Within HSE06, GeS2 (germanium disulfide) (I-42d) (under biaxial strain of -1.5% in the (001) plane) is found to have an atomic volume of 24.3 A^3/atom. When unstrained GeS2 (I-42d) is measured, the volume is 22.88 Å³/atom (diffraction).
Within HSE06, ordered In0.5Al0.5TiSb2 (R3m) is found to have a magnetic moment per atom of 0.26 μB/atom.
Within HSE06, Al3PAs2 (I-4m2) is found to have a minimum optical phonon frequency ω_min at the Γ point (imaginary modes negative) of 99.20 cm-1.
Hg2As3Br (C2/c) was studied in LDA, where its atomic volume equals 23.5 A^3/atom.